Calculated properties

* Nb3AsP2 (#8), Cm-type order, 42% pairs of dissimilar atoms: PET-MAD-S 1.6 (machine-learned potential) volume 16.5 Å^3/atom
* Fe5CoNi2B8 (#6), +2% strain applied along the [100] axis: DFT-PBEsol density of states within about 0.4 eV of the Fermi energy 0.631 states/eV per atom, spin polarisation near the Fermi level -47.60 %, maximum atom-resolved spin moment 1.064 μ_B, energy difference ΔE with respect to the unstrained lattice 1.991 meV per atom, stress along the uniaxial loading direction (positive for tension) 4.216 GPa
* In2SeS, sheet, -1.2% biaxial strain in its plane: HSE06@PBE (remark: doubtful) ionisation energy 6.79 eV
* In2AlGaO6 (#146), (0001) biaxial strain, ε = -1%: DFT-PBE frequency of the lowest Γ-point optical mode (negative values denote imaginary frequencies) 137.2 1/cm, mean clamped-ion dielectric constant 4.428, n∞ (orientational average) 2.104, optical birefringence (extraordinary minus ordinary) -0.053
* rock-salt vanadium carbide, pressure: 20 GPa: PET-MAD-S 1.6 (machine-learned potential) volume 8.3 Å^3/atom; vs measured: VC (Fm-3m) at ambient pressure: volume = 9.14 Å³/atom (diffraction)
* cobalt chloride, nanosheet, +0.5% in-plane uniaxial strain perpendicular to the shortest lattice vector: MACE-MPA-0 (machine-learned potential) (remark: without LO-TO splitting) highest optical phonon frequency at Γ 215 1/cm
* YSc2AlN4 (P2/m): DFT-r2SCAN reciprocal of the direction-averaged inverse hole effective mass 0.362 m_0
* MnPdNi2 (#47): DFT-PBEsol density of states within about 0.4 eV of the Fermi energy 1.109 states/eV per atom, maximum atom-resolved spin moment 3.077 μ_B
* Pa3Sb4 (#220), -0.5% strain applied along the [110] axis: DFT-r2SCAN calculated electronic band gap 0.00 eV
* ZnIn5 (#155), (0001) biaxial strain, ε = +1%: DFT-PBEsol volume 24.4 Å^3/atom
* zinc germanium arsenide (#33): HSE06+D3(BJ) calculated direct band gap 0.832 eV; vs measured: ZnGeAs2 (I-42d): band gap = 1.15 eV
* Ga3AlAs4 (#156): rev-vdW-DF2 volume 23.8 Å^3/atom
* GaAl2Sb3 (I-4m2), +0.5% uniaxial strain along [001]: DFT-PBE average electron effective mass 0.07 m_0
* Li2HCl (#166): DFT-PBEsol volume 12.7 Å^3/atom
* SnPdS2 (Imma): DFT-r2SCAN ΔHf -0.44 eV/atom
* Al3As2P (#156): GFN1-xTB (tight binding) B0 68 GPa
* GeSi5C6 (#157): PET-OMat-S (machine-learned potential) ΔHf -0.15 eV/atom
* Ba2CaIrO6 (Fm-3m), +2.4% uniaxial strain along [001], other dimensions held: DFT-PBE (remark: not the ground state) magnetization M 0.29 μB per atom
* TeSe (#154), (0001) biaxial strain, ε = +1.6%: GW (G₀W₀@PBE) calculated direct band gap 0.574 eV; vs measured: unstrained Se0.5Te0.5 (alloy, P3121): optical gap = 0.75 eV (approximate, nominal composition, optical absorption)
* CrCdSTe (P3m1), -0.5% uniaxial strain along [1-100]: DFT-PBEsol average transverse strain 0.179 %
* rhombohedral nickel subsulfide, (11-20) biaxial strain, ε = +3.6%: DFT-r2SCAN density of states within about 0.2 eV of the Fermi energy 0.470 states/eV per atom
* Zn2HfSnO6 (R3): MACE-MPA-0 (machine-learned potential) frequency of the lowest Γ-point optical mode (negative values denote imaginary frequencies) 37.41 1/cm
* In2B5P7 (R3m): DFT-PBE ΔHf -0.13 eV/atom
* BeS2 (#66), (001) biaxial strain, ε = +4.5%: DFT-PBEsol calculated direct band gap 0.981 eV
* RuCoNi2Si8 (#123): DFT-r2SCAN density of states within about 0.4 eV of the Fermi energy 0.297 states/eV per atom
* ZnTe (F-43m), +3% biaxial strain in the (001) plane: bond-order (force field) (remark: without LO-TO splitting) highest optical phonon frequency at Γ 237 1/cm; vs measured: unstrained ZnTe (zinc blende, F-43m): highest zone-centre phonon = 177 cm⁻¹ (single crystal, 300 K, off-resonance Raman)
* α-silicon nitride (#159), (0001) biaxial strain, ε = +1.5%: DFT-PBEsol out-of-plane strain normal to (0001) -0.822 %
* BaSrF4 (#123): DFT-PBEsol length of lattice vector a 4.211 Å, unit cell dimension c 6.017 Å, crystal density 4.682 g/cm³, mean nearest-neighbour (NN) spacing 2.554 Å
* GdRh3Si7 (#167): PBE+U maximum atom-resolved spin moment 6.880 μ_B
* NaBiF2Br2 (P4mm): DFT-PBE crystal density 5.880 g/cm³, mean nearest-neighbour (NN) spacing 2.670 Å, length of lattice vector a 4.109 Å, unit cell dimension c 7.186 Å, mean distance d_avg of the 13 nearest atoms from the Br site 3.320 Å
* Sr3VO4F (#140): DFT-r2SCAN magnetization M 0.22 μB per atom
* IrPt3Al4 (#6): MS2 (remark: doubtful: it includes the strain energy of another functional's geometry) ΔHf -0.86 eV/atom